Computed values

1. Al₂ZnSe₄ (I4̄), -1% uniaxial strain along [001]: r2SCAN (remark: without LO-TO splitting) top zone-centre optical mode 376 cm^-1
2. Mo₃Si (Fm3̄m): PBE (remark: without LO-TO splitting) top zone-centre optical mode 287 cm^-1
3. InAgPdFe (F4̄3m): PBEsol (remark: without LO-TO splitting) top zone-centre optical mode 173 cm^-1
4. Sc3AlN4 (Cmmm), +1.6% biaxial strain in the (001) plane, other dimensions held: PBEsol (remark: without LO-TO splitting) top zone-centre optical mode 667 cm^-1
5. alpha-Ti (P6₃/mmc), +3.6% shear strain between [0001] and [1-100]: GFN1-xTB (tight binding) (remark: without LO-TO splitting) top zone-centre optical mode 305 cm^-1
6. anatase-type ZrO₂: PBEsol (remark: without LO-TO splitting) top zone-centre optical mode 616 cm^-1 [measured: ZrO2 (monoclinic, P21/c): highest zone-centre phonon = 753 cm⁻¹ (powder, Raman spectroscopy)]
7. ordered In₁.₅Al₀.₅O₃ (R3): SevenNet-0 (machine-learned potential) (remark: without LO-TO splitting) top zone-centre optical mode 597 cm^-1
8. Ti₂Si₃C₅ (R3m): PET-OMat-S (machine-learned potential) (remark: without LO-TO splitting) top zone-centre optical mode 811 cm^-1